Simulation summary

CFN in I4mm, at 2 GPa
functional: rev-vdW-DF2
volume: 14 Å3/atom

tetragonal NiMo₇ in P4/mmm, #123
functional: MACE-MPA-0 (machine-learned potential)
single-crystal elastic constant C44: 77.20 GPa
Hill-averaged Poisson ratio: 0.367
longitudinal wave velocity of the polycrystalline aggregate: 6.052 km/s
transverse sound velocity vt of the polycrystalline aggregate: 2.772 km/s
θD^el: 375.7 K

monoclinic K₂AuLiTe₂ in C2/m, #12
functional: HSE06+BSE
50th-percentile optical transition energy: 4.349 eV

orthorhombic MgIrSn₂ in Cmcm, #63
functional: r2SCAN
E_form: -0.4 eV atom⁻¹

orthorhombic ZrTiMo₂Si₂ in Pmn2₁, #31
functional: r2SCAN+SOC
E_form: -0.7 eV atom⁻¹

tetragonal LiNbWO₆ in P-42₁m, #113
functional: r2SCAN
remark: doubtful
me*: 0.89 m_0

orthorhombic KNaTa₂O₆ in Amm2, #38, under 5 GPa pressure
functional: GLLB-SC
computed Eg: 4.6 eV

rhombohedral KLiNb₂S₆ in R3, #146, (10-10) biaxial strain, ε∥ = +3%, ε⊥ = 0
functional: r2SCAN
computed Eg: 1.5 eV

cubic K₃AsS₄ (potassium thioarsenate) in I-43m, #217, in the unit cell of Rb₃AsS₄
functional: LDA
me*: 0.78 m_0

orthorhombic Ca₂GeO₄ (calcium orthogermanate) in Ama2, #40
functional: PBEsol
E_form: -2.6 eV atom⁻¹

orthorhombic B₄AlP₃As₂ in Imm2, #44
functional: r2SCAN
computed smallest direct gap: 1.192 eV

monoclinic FeVO₄ (ferric vanadate) in C2/m, #12
functional: PBEsol
remark: not the ground state; doubtful
volume: 11 Å3/atom
measured: FeVO4 (Cmcm): volume = 11.86 Å³/atom (diffraction)